alpha-quartz SiO2(0001) surface, t_film = 5.5 Å; DFT (PBE); electron affinity χ 4.6 eV [expt.: SiO2 (phase not stated): electron affinity = 0.9 eV]
LaAu in Cmcm, #63, neutral H interstitial defect (H_i), (001)-oriented, in-plane biaxial strain of -0.5%, supercell size 24 atoms; r2SCAN meta-GGA; mean density of states in a window of roughly ±0.4 eV centred on E_F 0.712 states/eV per atom
ordered W0.5Mo0.5S1.5Te0.5, W-site Ta (Ta_W) in a sheet, 25% Ta-doped; r2SCAN meta-GGA (remark: doubtful: the moment doesn't fit the electron count, so bands are partly filled on this k-mesh); total magnetic moment per cell 0.778 μ_B; largest single-site spin moment (m_max) 0.155 μ_B
Al5Cu2Ni3 in C2/m, #12; DFT (PBE); density ρ 5.443 g/cc; avg. NN distance r_NN 2.433 Å; length of lattice vector a 11.92 Å; cell length b 4.013 Å; c 6.649 Å; conventional unit cell angle β 122.8 degrees
ordered Sn0.5Ge0.5S0.125Se0.625Te0.25 in Pm, #6; optB88-vdW (remark: doubtful: the cell and its end members may not have kept one structure); mixing enthalpy with respect to Pm Ge8SSe5Te2 and Pm Sn8SSe5Te2 21.23 meV atom⁻¹
LuYB8 in Pmc2_1, #26; MACE-MPA-0 (machine-learned potential); bulk modulus 190 GPa
NaTlIn2C2 in P-6m2, #187, Tl-site Pb (Pb_Tl), on 1 of 4 sublattice sites; DFT (PBEsol); mean density of states in a window of roughly ±0.4 eV centred on E_F 0.276 states/eV per atom
CuO in P4_2/mmc, #131; PET-MAD-S 1.6 (machine-learned potential); cell volume per atom 11 Å³/atom [expt.: CuO (C2/c): volume = 10.13 Å³/atom (diffraction)]
rock-salt RbBr in Fm-3m; DFT (PBEsol); E_f -1.9 eV/atom [expt.: formation enthalpy = -394.6 kJ/mol (cubic, 298 K)]
CdZn2S2Se in P3m1, #156, Zn-site In (In_Zn) (next to 3 S and 1 Se), on 1 of 8 sublattice sites; DFT (PBEsol) (remark: doubtful); total magnetic moment per cell 0.108 μ_B; largest single-site spin moment (m_max) 0.028 μ_B
1T-TiS2, S-site Sb (Sb_S), 1-in-18 doping, with +1.5% equibiaxial strain parallel to (0001); vdW-DF2; mean density of states in a window of roughly ±0.4 eV centred on E_F 0.378 states/eV per atom
LiGa3 in Pm-3m, #221; DFT-LDA; mean density of states in a window of roughly ±0.4 eV centred on E_F 0.305 states/eV per atom
Hf2ZrTiN4 in P2/m, neutral Hf vacancy (site 2 of 2), 32-atom cell; PW91; mean density of states in a window of roughly ±0.4 eV centred on E_F 0.327 states/eV per atom
Y4AgHg2In(11-20) surface in R-3m, #166, t_film = 7.8 Å; DFT (PBEsol); work function 3.7 eV
ordered In0.75Ga0.25Se0.75S0.25 in P3m1, #156, neutral Ga-on-S antisite (Ga_S), cell size N_atoms = 32; PBE+D3(BJ); avg. 1NN radial relaxation around the defect (+ outward, − inward) 0.056 Å; maximum host-atom displacement 0.134 Å
NbWMoS6 in Cm, #8, nanosheet, 2 ML; PBE+D3(BJ); cleavage energy E_cl 0.6 J/m^2
SnIn in C2/m, #12; r2SCAN meta-GGA; mean density of states in a window of roughly ±0.2 eV centred on E_F 0.455 states/eV per atom; mean Fermi velocity ⟨v_F⟩ 13.49 10⁵ m/s
FePd(11-20) surface in R-3m, #166, t_film = 8.1 Å; DFT (PBE); work function 4.5 eV
GeSe2 in P-3m1, #164, Se-site P (P_Se), 25% P-doped; DFT-LDA; mean density of states in a window of roughly ±0.4 eV centred on E_F 0.336 states/eV per atom
L10 NiPt in P4/mmm, (110) surface, 7.6 Å film; DFT (PBEsol); avg. NN distance r_NN 2.557 Å; slab thickness between the outermost nuclei 5.622 Å; shortest nearest-neighbor distance 2.541 Å
zinc-blende InAs in F-43m, #216, In-site Pb (Pb_In), on 1 of 16 sublattice sites; r²SCAN+rVV10; theoretical energy gap between occupied and unoccupied states 0.000 eV
LaYSc2O6 in R3, #146; RPBE (remark: doubtful); directionally averaged hole effective mass (harmonic mean) 2.148 m_e
Li2NiIn in F-43m, #216; DFT (PBE); mean density of states in a window of roughly ±0.4 eV centred on E_F 0.439 states/eV per atom
Hf3TaSSe7 in Cm, #8, nanosheet, 2 ML; DFT (PBE); mean density of states in a window of roughly ±0.2 eV centred on E_F 0.318 states/eV per atom